Simulation summary

Within PET-OMat-S (machine-learned potential), monoclinic Pd2TeS3 (space group #4) is found to have a formation enthalpy of -0.15 eV atom⁻¹.
monoclinic InGaAl2O6 (space group #8) was studied in SevenNet-l3i5 (machine-learned potential), where its formation enthalpy equals -2.31 eV atom⁻¹.
As measured, CuAsS (Pnma) has a formation enthalpy of -0.222 eV per atom (at 298 K, by electromotive force measurements). Within LDA, lautite (CuAsS) is found to have a formation enthalpy of -0.24 eV atom⁻¹.
Within PET-OMat-S (machine-learned potential), a sheet of B2CTe (space group R3m) (1 layer) (remark: doubtful: it includes the strain energy of another functional's geometry) is found to have a formation enthalpy of 0.74 eV atom⁻¹.